First-principles data

## Sn [Pm-3m]
PBE+rVV10L results
remark: doubtful
density of states N(E) averaged over approximately E_F ± 0.4 eV: 0.571 states/eV per atom

## O6RuSr2Ti [P4/mbm, #127], (001) biaxial strain, ε = -2%
WC results
density of states N(E) averaged over approximately E_F ± 0.4 eV: 0.298 states/eV per atom
near-E_F spin polarization: -3.20 %
maximum spin magnetic moment on a single atom: 0.786 μ_B

## Sb [Im-3m]
r2SCAN results
density of states N(E) averaged over approximately E_F ± 0.4 eV: 0.596 states/eV per atom
E − E(I41/amd): 175.0 meV per atom

## L10 iron palladium, FM ordering
SCAN results
density of states N(E) averaged over approximately E_F ± 0.4 eV: 0.580 states/eV per atom
near-E_F spin polarization: -56.31 %
maximum spin magnetic moment on a single atom: 3.158 μ_B
experiment: FePd (P4/mmm): ordered moment = 3.01 μB (for Fe, extrapolated from room temperature to 0 K, by neutron diffraction)

## CGe2 [P3m1, #156]
PBEsol results
density of states N(E) averaged over approximately E_F ± 0.4 eV: 0.281 states/eV per atom

## alpha-pentatantalum trisilicide [I4/mcm, #140], +1% biaxial strain parallel to (110), zero out-of-plane strain
r2SCAN results
density of states N(E) averaged over approximately E_F ± 0.4 eV: 0.348 states/eV per atom
E(ε) − E(0): 5.174 meV per atom
⟨σ_∥⟩ (tension positive): 5.154 GPa

## KLaCrO4 [Cmmm], Amm2 order with 67% unlike pairs
PBE results
density of states N(E) averaged over approximately E_F ± 0.4 eV: 0.364 states/eV per atom
near-E_F spin polarization: 99.10 %
maximum spin magnetic moment on a single atom: 1.839 μ_B
relative energy E_rel (reference: I4mm ordering): -8.755 meV per atom

## Co5Pd [Amm2, #38], (001) biaxial strain, ε = +3%
AM05 results
density of states N(E) averaged over approximately E_F ± 0.4 eV: 1.047 states/eV per atom
near-E_F spin polarization: -64.85 %
maximum spin magnetic moment on a single atom: 1.742 μ_B

## MoReS8Sn2 [P3m1, #156], uniaxially strained by +2.4% along [11-20], zero transverse strain
PBE+D3(BJ) results
density of states N(E) averaged over approximately E_F ± 0.4 eV: 0.215 states/eV per atom
E(ε) − E(0): 5.473 meV per atom
tension-positive uniaxial stress: 3.838 GPa

## IrMoO9W [P4mm, #99]
r2SCAN+rVV10 results
density of states N(E) averaged over approximately E_F ± 0.4 eV: 0.289 states/eV per atom

## C4Ge2Si3Sn3 [Cm, #8], (001) biaxial strain, ε = +1%
PBEsol results
density of states N(E) averaged over approximately E_F ± 0.4 eV: 0.128 states/eV per atom
E(ε) − E(0): 1.975 meV per atom
⟨σ_∥⟩ (tension positive): 1.996 GPa

## ordered ZrS1.5Te0.5 [Pmn21, #31]
rev-vdW-DF2 results
remark: doubtful
density of states N(E) averaged over approximately E_F ± 0.4 eV: 0.369 states/eV per atom